Simulation summary

cubic InN
functional: r²SCAN+rVV10
atomic volume: 15.6 Å³ per atom
experiment: InN (P63mc): volume = 15.39 Å³/atom (diffraction)

HfNbN2 in Imma
functional: MACE-MPA-0 (machine-learned potential)
atomic volume: 11.4 Å³ per atom

V2OTeI2 in P4mm
functional: r²SCAN+rVV10
atomic volume: 22.9 Å³ per atom

InGaSb2 in P1, Cm order with 58% unlike pairs
functional: LDA
atomic volume: 31.0 Å³ per atom

ordered GaSe0.75S0.25 in P3m1, (0001) biaxial strain, ε = +2%
functional: PET-OMat-S+D3(BJ) (machine-learned potential)
atomic volume: 24.4 Å³ per atom

MoSi2 in Fm-3m
functional: r2SCAN
atomic volume: 16.5 Å³ per atom
experiment: MoSi2 (I4/mmm): volume = 13.42 Å³/atom (diffraction)

In5AlN6 in R3
functional: GFN1-xTB (tight binding)
atomic volume: 16.5 Å³ per atom

ordered Al0.5Ga0.5N in P3m1
functional: PET-MAD-S 1.6 (machine-learned potential)
atomic volume: 10.9 Å³ per atom